Calculated properties

Calculations on an ultrathin sheet of bismuth selenobromide (P63mc, #186) (4-layer stack) with HSE06+D3 yield a cleavage energy E_cl of 0.2 J m-2.
With DFT (PBEsol), we obtain for Zr substituting for Nb in Nb4NiAs (P4/mcc) (1 in 16) an electronic density of states near the Fermi level (within about 0.4 eV) of 0.883 states/eV per atom.
Calculations on CrGeO4 (I41md, #109) with r2SCAN+rVV10 yield a total magnetic moment per atom of 0.3 Bohr magnetons per atom.
With DFT (PBEsol), we obtain for NbTaY2O8 (C2, #5) a computed energy band gap of 3.6 eV.
With DFT-LDA, we obtain for Ni4ZrP2 (P42/mnm, #136) an electronic density of states near the Fermi level (within about 0.4 eV) of 0.710 states/eV per atom.
With HISS, we obtain for Sn2IrEu(001) (Cmcm, #63) (3.7-Å-thick slab) a total magnetic moment per atom of 1.9 Bohr magnetons per atom.
Calculations on Bi3La8Te4Se (R-3m, #166) with optB86b-vdW yield an electronic density of states near the Fermi level (within about 0.4 eV) of 0.605 states/eV per atom.
With r2SCAN meta-GGA, we obtain for Sn4Pd3 (C2/m, #12) a b lattice parameter of 4.278 Å, a unit-cell edge length c of 9.683 Å, a mass density of 8.886 g/cc, a mean nearest-neighbour distance of 2.719 Å and a mean Sn–neighbor distance (6 nearest neighbors) of 2.830 Å.
Calculations on MnCuRbTeS (C2221, #20) with r2SCAN meta-GGA (remark: not the ground state) yield a cell volume per atom of 26 Å³ per atom.
With SevenNet-0 (machine-learned potential), we obtain for Ni2CuIn2 (P-3m1) (remark: without LO-TO splitting) a top zone-centre optical mode of 212 cm⁻¹.
With SevenNet-0 (machine-learned potential), we obtain for Sn4Ge3Si3 (Imm2, #44) a polycrystalline shear modulus in the Voigt-Reuss-Hill approximation of 14.33 GPa, an E_Hill of 39.26 GPa, an isotropic Poisson ratio (VRH) of 0.370 and an empirically predicted hardness H_V of 2.164 GPa.
With r2SCAN meta-GGA, we obtain for Al7Ta6(10-11) (R-3m, #166) (4.4-Å-thick slab) an electronic density of states near the Fermi level (within about 0.2 eV) of 0.675 states/eV per atom.
Calculations on Ni2MoTi3(110) (P4/mmm, #123) (6.6-Å-thick slab) with DFT (PBEsol) yield an electronic density of states near the Fermi level (within about 0.2 eV) of 1.288 states/eV per atom.
Calculations on a neutral Va_Ag center (next to 9 Ag and 5 Ti) in Ag4Ti3 (I4/mmm, #139) (Ag-rich limit, 35-atom supercell) with DFT (PBEsol) yield an E_f of 1.3 eV.
Calculations on the (10-11) surface of Sn3Sb2Se6 (P-31m) (9.3 Å film) with HSE12s (remark: doubtful: this k-mesh is coarse for a metal) yield an IP of 4.3 eV.
With r2SCAN meta-GGA, we obtain for the (110) surface of Ti2VCN2 (I4/mmm) (8.3 Å film) a mean nearest-neighbour distance of 2.006 Å, a vertical distance between the film's topmost and bottommost nuclei of 6.451 Å and a shortest interatomic distance of 1.896 Å.
Calculations on a neutral Si_Rh center (11-fold site) in Rh5NbSi (P4/mmm, #123) (calculated in a cell of 28 atoms) with HSEsol yield an electronic density of states near the Fermi level (within about 0.4 eV) of 0.477 states/eV per atom.
With r2SCAN+rVV10, we obtain for an ultrathin sheet of tin sesquioxide (R-3, #148) (2-layer stack) a CBM effective mass of 0.82 m_e.
With r2SCAN meta-GGA, we obtain for a neutral Co_Zn center in ZnPd6Co (P4/mmm, #123) (calculated in a cell of 32 atoms) a M_tot per cell of 16.54 Bohr magnetons and a highest spin moment of any atom of 2.312 Bohr magnetons.
Calculations on Sn2Ca3O7 (Cmc21, #36) with DD-r2SCANH yield a computed max. energy gap near E_F of 5.610 eV and a computed HOMO-LUMO energy gap ΔE_HL of 5.610 eV.
With mTASK, we obtain for an ultrathin sheet of ZrTl2Br6 (R-3, #148) (1 ML) a conduction band minimum below the vacuum level of 3.3 eV.
With DFT (PBEsol), we obtain for C15b-type InCu4Yb (remark: doubtful: the average over energy may be far from the value at the Fermi level itself, and can even change the other way) an electronic density of states near the Fermi level (within about 0.4 eV) of 1.798 states/eV per atom.
With HSE06 hybrid DFT, we obtain for PbLiRbCl6 (P312, #149) a cell volume per atom of 32 Å³ per atom.
With r2SCAN meta-GGA, we obtain for Co substituting for Cu in LaCuO2 (P63/mmc) (1 in 8) a M_tot per cell of 2 Bohr magnetons and a highest spin moment of any atom of 1.937 Bohr magnetons.
With MACE-MPA-0 (machine-learned potential), we obtain for In substituting for Ag in Co4AgAl5 (P4/mmm) (1 in 4) a substitution energy E_sub of 0.9 eV.
With TM, we obtain for a Ge_Sn center in SnGa2MgN4 (I-42m, #121) (1 of 4 replaced) a computed max. energy gap near E_F of 1.449 eV and a computed HOMO-LUMO energy gap ΔE_HL of 1.449 eV.
Calculations on a neutral Va_Se center in a sheet of PtSe2Br2 (calculated in a cell of 20 atoms) with DFT (PBEsol) (remark: doubtful) yield an IP of 6.0 eV.
Calculations on a neutral Va_Te center in zinc telluride (P-3m1, #164) (calculated in a cell of 36 atoms) with DD-r2SCANH yield a computed max. energy gap near E_F of 2.200 eV and a computed HOMO-LUMO energy gap ΔE_HL of 2.200 eV. Experiment gives undoped ZnTe (F-43m) a band gap of 2.26 eV.
Calculations on Zn2Au2Sr(100) (P4/nmm, #129) (4.5-Å-thick slab) with r2SCAN meta-GGA yield a surface energy σ of 0.8 J m-2.
Calculations on CdGaBiTe (R3m) with DFT-LDA yield an electronic density of states near the Fermi level (within about 0.4 eV) of 0.076 states/eV per atom.
Calculations on a neutral Va_P center (site 3 of 4) in Zr3HfP4 (P3m1, #156) (calculated in a cell of 32 atoms) with r2SCAN+SOC yield an electronic density of states near the Fermi level (within about 0.4 eV) of 0.396 states/eV per atom.
With r2SCAN meta-GGA, we obtain for a neutral Va_Ta center (site 2 of 2) in WTa2Se2Te4 (P3m1, #156) (36-atom supercell, elemental reference states) (remark: doubtful: it includes the strain energy of another functional's geometry) an E_f of 1.8 eV.